| Formula | Space group | System | Functional | Result | measured |
|---|---|---|---|---|---|
| CO2 | P42/mnm | at 4 GPa | HSE06+D3 | cell volume per atom 12 Å³/atom | CO2 (Pa-3) at ambient pressure: volume 14.82 Å³/atom (150 K, diffraction) |
| orthorhombic Al2O5Sn | Cmcm, No. 63 | - | HLE17 | average electron effective mass 0.46 m₀ | - |
| rhombohedral Al5As3Ga2P4 | R3m, No. 160 | - | r²SCAN | crystal density 3.443 g cm⁻³; average nearest-neighbor distance 2.390 Å; lattice parameter along the a axis 3.930 Å; c lattice constant 67.40 Å; average As-site bond length (4 nearest neighbors) 2.433 Å | - |
| tetragonal FeGa2Se4 | I-42m, No. 121 | - | HSE | heat of formation -0.7 eV/atom | - |